1. YScSe2O6F2 (#6): r2SCAN shortest distance from Y to its first shell of neighbours 2.130 Å, longest distance from Y to its first shell of neighbours 2.355 Å
2. RbCuC2 (#123): HSE06+BSE median energy of the optical transitions 3.837 eV
3. MnPd4Cu3Ni (Fmm2), at 6 GPa: PBEsol density of states within about 0.2 eV of the Fermi level 0.635 states/eV per atom, spin polarisation near the Fermi level -2.03 %, largest spin moment on one atom 3.491 μB
4. Al5Ga3P4As4 (#8): CAM-B3LYP calculated band gap 3.6 eV
5. KVN2 (#227): r2SCAN volume 17 Å³ per atom
6. Zr2Si (#140): rMS-RPBEl density of states within about 0.2 eV of the Fermi level 0.517 states/eV per atom
7. ordered Ga0.375Al0.625As (#8), +1.5% uniaxial strain parallel to [001]: HSE06@PBE calculated band gap 1.7 eV
8. Mn4C3O (#166): HSE06 calculated band gap 0.0 eV
9. BaAlGeH (#156), +1% uniaxial strain parallel to [0001]: LDA volume 20 Å³ per atom [experimental value: unstrained BaAlGeH (P3m1): volume = 21.32 Å³/atom (300 K, diffraction)]
10. FeCo4Pd (#191): PET-OMat-S (machine-learned potential) bulk modulus 175 GPa
11. SrMg2Ag2 (#139), keeping the SrMg2Zn2 lattice: r2SCAN bulk modulus 51 GPa
12. Li3VO4 (#121): PET-OMat-S (machine-learned potential) volume 11 Å³ per atom [experimental value: Li3VO4 (Pmn21): volume = 10.65 Å³/atom (diffraction)]
13. Cr4AgHgSe8 (#216), noncollinear tetrahedral spin configuration: LDA net magnetic moment 0.0 μB per atom
14. CoCu3 (#129): LDA bulk modulus 201 GPa
15. TaTi2Se6 (#12), under biaxial strain of -1.2% in the (001) plane: optB86b-vdW density of states within about 0.2 eV of the Fermi level 0.442 states/eV per atom
16. NaYSSe (#160), +3% shear deformation between [0001] and [1-100]: SevenNet-l3i5 (machine-learned potential) energy relative to the unstrained cell 1.212 meV/atom, shear stress 0.535 GPa